At the DFT (r2SCAN) level, chromium germanium carbide (Cr2GeC) (R-3m) shows a G of 82 GPa and an elastic modulus of 204 GPa. In the lab, Cr2GeC (211 MAX phase, P63/mmc) shows a Young's modulus of 208 GPa. In the lab, Cr2GeC (P63/mmc) shows a shear modulus of 80 GPa (ultrasound). At the DFT (r2SCAN) level, MnCuAl (Imma) shows a G of 89 GPa and an elastic modulus of 211 GPa. At the DFT (PBEsol) level, Pd5CoSi3 (Amm2) shows a G of 41 GPa and an elastic modulus of 114 GPa. According to DFT (r2SCAN), ZnBe3O4 (I-42m) has a G of 115 GPa and an elastic modulus of 289 GPa.